{"formula": "ClF3", "sg": "Imm2, orthorhombic", "xc": "derived from diffusion Monte Carlo on cohesion (with LDA's fixed nodes, against r2SCAN+rVV10)", "cohesive-energy reduction from diffusion quantum Monte Carlo [eV atom⁻¹]": 0.26}
{"formula": "Bi2S2Se", "sg": "P-3m1, trigonal", "xc": "r2SCANh", "computed VBM–CBM gap [eV]": 1.7}
{"formula": "B2O5Zn2", "sg": "C2, monoclinic", "xc": "HSE06 hybrid DFT", "magnetic moment [μB/atom]": 0.0}
{"formula": "AuCs5Te2", "sg": "C2/c, monoclinic", "xc": "DFT (PBE)", "magnetic moment [μB/atom]": 0.0}
{"formula": "CoCs3NiO5", "sg": "P1, triclinic", "xc": "r2SCAN+U", "computed VBM–CBM gap [eV]": 1.4}
{"formula": "Be3Cu2Se4", "sg": "P-4m2, tetragonal", "xc": "r2SCAN meta-GGA", "heat of formation [eV atom⁻¹]": -0.6}
{"formula": "MnO4V", "sg": "C2/c, monoclinic", "xc": "r2SCAN+U+rVV10", "largest site-resolved magnetic moment [μB]": 3.32, "magnetization [T]": 0.00, "energy of the lowest non-ferromagnetic order relative to the ferromagnetic state [meV per magnetic atom]": -2}
{"formula": "BFO", "sg": "Cmc2_1, orthorhombic", "xc": "HSE06 hybrid DFT", "computed smallest valence-to-conduction band separation at the same k-point [eV]": 9.05}
{"formula": "InNaTe2", "sg": "I4/mcm, tetragonal", "xc": "HSE06 hybrid DFT", "computed smallest valence-to-conduction band separation at the same k-point [eV]": 1.53, "computed SOC-corrected band gap [eV]": 1.23}
{"formula": "BeLi2O4Si", "sg": "I-4, tetragonal", "xc": "r2SCANh", "magnetic moment [μB/atom]": 0.0}
{"formula": "1:2 ordered perovskite Ba3CaO9Ta2", "xc": "r2SCAN meta-GGA", "r2SCAN-calculated ε_inf": 4.21}
{"formula": "PdRhF6", "sg": "R-3", "xc": "r2SCAN meta-GGA", "density [g/cm3]": 5.49, "decomposition energy (negative if stable) [meV atom⁻¹]": 14, "E_coh per atom [eV atom⁻¹]": 3.48}
{"formula": "Mn3FeO4", "sg": "P222", "xc": "r2SCAN+U", "V/N [Å^3/atom]": 13}
{"formula": "AlBO3", "sg": "C2/c, monoclinic", "xc": "DFT (PBE)", "V/N [Å^3/atom]": 8, "experiment": "AlBO3 (R-3c): volume 7.91 Å³/atom (diffraction)"}
{"formula": "Cl5Cs", "sg": "I4/mmm, tetragonal", "xc": "DD-r2SCANH with spin-orbit coupling", "computed VBM–CBM gap [eV]": 3.8}
{"formula": "RbSrAlF6", "sg": "P3m1", "xc": "HSE06 hybrid DFT", "computed VBM–CBM gap [eV]": 8.9}
{"formula": "Cl6GdNaSr", "sg": "P3, trigonal", "xc": "r2SCAN+rVV10", "heat of formation [eV atom⁻¹]": -2.7}
{"formula": "AlBeN2Ni", "sg": "R3m, rhombohedral", "xc": "DFT (PBE)", "elastic shear modulus [GPa]": 87, "Young's modulus [GPa]": 220}
{"formula": "B2IrLuNi2", "sg": "Cmmm, orthorhombic", "xc": "r2SCAN meta-GGA", "elastic shear modulus [GPa]": 124, "Young's modulus [GPa]": 315}
{"formula": "FeP2Zr2", "sg": "P6_3mc, hexagonal", "xc": "r2SCAN+rVV10", "V/N [Å^3/atom]": 16}
{"formula": "K4O12SrU3", "sg": "Im-3m, cubic", "xc": "HSE06 hybrid DFT", "computed VBM–CBM gap [eV]": 4.0}
{"formula": "SSc", "sg": "P6_3/mmc, hexagonal", "xc": "DFT (PBE)", "V/N [Å^3/atom]": 18, "experiment": "SSc (Fm-3m): volume 17.23 Å³/atom (diffraction)"}
{"formula": "BiCl6Y", "sg": "P2_1/m, monoclinic", "xc": "HSE06 hybrid DFT", "computed smallest valence-to-conduction band separation at the same k-point [eV]": 4.30}
{"formula": "AgBiCs4Se", "sg": "R3m, rhombohedral", "xc": "r2SCAN meta-GGA", "computed VBM–CBM gap [eV]": 0.5}
{"formula": "Ti3Zn2", "sg": "I4/mmm, tetragonal", "xc": "DFT (PBE)", "heat of formation [eV atom⁻¹]": -0.2}
{"formula": "CuMg2AlSe4", "sg": "I-4", "xc": "r2SCANh", "heat of formation [eV atom⁻¹]": -1.2}
{"formula": "B2Co2Y", "sg": "C2/c, monoclinic", "xc": "DFT (PBE)", "density [g/cm3]": 6.38, "decomposition energy (negative if stable) [meV atom⁻¹]": 50, "E_coh per atom [eV atom⁻¹]": 5.87, "DOS at the Fermi level [per eV per atom]": 0.61}
{"formula": "AsBaFZn", "sg": "P4/nmm, tetragonal", "xc": "r2SCAN meta-GGA", "r2SCAN-calculated ε_inf": 6.95}
{"formula": "Fe2MnO4", "sg": "Cm, monoclinic", "xc": "r2SCAN+U", "computed VBM–CBM gap [eV]": 0.4, "experiment": "Fe2MnO4 (Fd-3m): band gap 1.5 eV (nanostructure, 6 nm, diffuse reflectance)"}
{"formula": "Cr3Si11O16Se9", "sg": "C2/m", "xc": "r2SCAN+rVV10", "K_0 [GPa]": 50}
{"formula": "Cl5Sb", "sg": "P6_3/mmc, hexagonal", "xc": "PBE+D3", "density [g/cm3]": 2.61}
{"formula": "CaNa2O4Pb", "sg": "P2/c, monoclinic", "xc": "DFT (PBE)", "heat of formation [eV atom⁻¹]": -1.7}